| compound | symmetry | method | remark | maximum zone-center phonon frequency (no LO-TO splitting) [cm⁻¹] | lab value |
|---|---|---|---|---|---|
| Ga₃AlAs₄ | R3m | PET-OMAD-S (machine-learned potential) | without LO-TO splitting | 359 | - |
| Ti2VC2N | I4mm | PBEsol | without LO-TO splitting | 680 | - |
| magnesium thioaluminate (MgAl₂S₄) | Fd-3m | PBEsol | without LO-TO splitting | 423 | - |
| BAlN₂ | P-4m2 | PBEsol | without LO-TO splitting | 938 | - |
| thallium bismuth telluride (TlBiTe₂) | R-3m | PET-OMAD-S (machine-learned potential) | without LO-TO splitting | 113 | - |
| Cu₂PdH₂ | I4/mmm | PET-MAD-S 1.6 (machine-learned potential) | without LO-TO splitting | 1269 | - |
| Cu₂InAlO₄ | R-3m | PET-OMat-S+D3(BJ) (machine-learned potential) | without LO-TO splitting | 738 | - |
| hexagonal diamond Si | P63/mmc | PBE | without LO-TO splitting | 498 | highest zone-centre phonon = 516 cm⁻¹ (4-layer polytype, powder, Raman at room temperature) |